{"formula": "β-Nb2C", "case": "-2% [11-20] uniaxial strain", "xc": "r²SCAN", "mean atomic volume [Å³/atom]": 13.9}
{"formula": "PdSn3P4", "sg": "I-42m, #121", "xc": "r²SCAN", "mean atomic volume [Å³/atom]": 24.1}
{"formula": "Ni2S", "sg": "Cmcm, #63", "xc": "vdW-DF2", "mean atomic volume [Å³/atom]": 16.2}
{"formula": "Al4Te4BrClI2", "sg": "P1", "xc": "HSE06+D3", "mean atomic volume [Å³/atom]": 37.1}
{"formula": "ScIn3C3", "sg": "P63/mmc, #194", "xc": "GGA-PBEsol", "mean atomic volume [Å³/atom]": 15.2}
{"formula": "K3AsP2", "sg": "C2/c, #15", "case": "+1.6% [100] uniaxial strain", "xc": "GGA-PBEsol", "mean atomic volume [Å³/atom]": 32.2}
{"formula": "TaO2", "sg": "I41/a, #88", "xc": "r²SCAN", "mean atomic volume [Å³/atom]": 11.7, "experimental value": "volume 11.31 Å³/atom (diffraction)"}
{"formula": "triclinic Mg2V2O7", "case": "+0.5% [010] uniaxial strain", "xc": "GGA-PBEsol", "mean atomic volume [Å³/atom]": 12.1, "experimental value": "unstrained Mg2V2O7 (P-1): volume 12.13 Å³/atom (diffraction)"}
{"formula": "CoGe2", "sg": "I4/mcm, #140", "xc": "r²SCAN", "mean atomic volume [Å³/atom]": 13.7}
{"formula": "HfSnSe2Te2", "sg": "P3m1, #156", "case": "under 1.5 GPa", "xc": "rev-vdW-DF2", "mean atomic volume [Å³/atom]": 27.0}
{"formula": "La2ZnPtO6", "sg": "C2/m, #12", "xc": "MACE-MPA-0 (machine-learned potential)", "mean atomic volume [Å³/atom]": 13.0}
{"formula": "Sn2PtS3Se3", "sg": "P3m1, #156", "case": "under 4.5 GPa", "xc": "optPBE-vdW", "mean atomic volume [Å³/atom]": 21.6}
{"formula": "CrZn3Se4", "sg": "P-43m, #215", "case": "without spin polarization", "xc": "GGA-PBEsol", "mean atomic volume [Å³/atom]": 21.6}
{"formula": "Hg2Zn3Se4Te", "sg": "R3m, #160", "case": "under 4 GPa", "xc": "SevenNet-l3i5 (machine-learned potential)", "mean atomic volume [Å³/atom]": 25.7}
{"formula": "C6H7N3O3", "sg": "P21/c, #14", "case": "ε_biax = +1.6% in the (001) plane", "xc": "r2SCAN+D3(BJ)", "mean atomic volume [Å³/atom]": 9.0, "experimental value": "unstrained C6H7N3O3 (P21/c): volume 8.66 Å³/atom (120 K, diffraction)"}
{"formula": "Zr3Rh2Ga4", "sg": "P-6, #174", "xc": "r2SCAN+SOC", "mean atomic volume [Å³/atom]": 17.2}